r2SCAN predicts that an IrRu(110) slab [I4₁/amd] (5.4 Å film) has a near-Fermi-level density of states (DOS, window half-width ≈ 0.2 eV) of 1.147 states/eV per atom. LDA gives a NbTl₂CsTe₄(100) slab [I-42m] (12.3 Å film) (remark: doubtful: it includes the strain energy of another functional's geometry) a γ_surf of 0.27 J/m^2. HSE06 gives a PtNbSi(110) slab [Pnma] (6.6 Å film) (remark: doubtful: it includes the strain energy of another functional's geometry) a γ_surf of 2.41 J/m^2. r2SCAN gives Cd₅MgTe₆ [P-4m2] an a-axis lattice constant of 4.631 Å and a c-axis length of 19.58 Å. r2SCAN predicts that a ZnCdMgSe₃(010) slab [Imm2] (4.2 Å film) has a calculated Eg^dir of 2.694 eV. PET-OMAD-S (machine-learned potential) gives RuNb₂Zr₂ [R3m] a formation energy per atom of -0.16 eV/atom. HSE06 predicts that the (100) surface of Rb3AuSn4 [Pmmn] (10.6 Å film) has a calculated Eg of 0.40 eV. PBEsol predicts that In4P3Sb [R3m] has an incompressibility of 58 GPa. PBEsol gives an ordered Ba₀.₅Sr₀.₂₅Ca₀.₂₅(110) slab [F-43m] (6.6 Å film) a γ_surf of 0.38 J/m^2. rVV10 predicts that a Nb-for-Ge substitution in orthorhombic GeSe (6.25% Nb) has a M_tot per cell of 2.999 μB and a largest on-site spin moment of 1.688 μB. HISS predicts that a nanosheet of PtMn₃S₈ [R-3m] (2 layers) has an effective mass of electrons of 0.45 mₑ. LDA predicts that Li₂TeF₆ [P-31m] (remark: doubtful: it includes the strain energy of another functional's geometry) has a formation energy per atom of -2.70 eV/atom. HISS gives a Zn₂ZrY(110) slab [P4/mmm] (7.2 Å film) a calculated Eg of 0.00 eV. PBEsol gives TiV2WN2 [Imm2] a formation energy per atom of -0.93 eV/atom. HSE06 predicts that a Sb-for-Bi substitution (site 2 of 2) in β-TaBiO₄ (1 in 4) has a calculated largest Eg near the Fermi energy of 4.115 eV and a calculated occupied-unoccupied gap of 4.115 eV. When undoped TaBiO4 (P-1) is measured, the band gap is 3.06 eV (powder, UV-vis diffuse reflectance). HSE06 predicts that Ga₂Rb₂As₂O [C2/m] has an effective mass of electrons of 0.27 mₑ.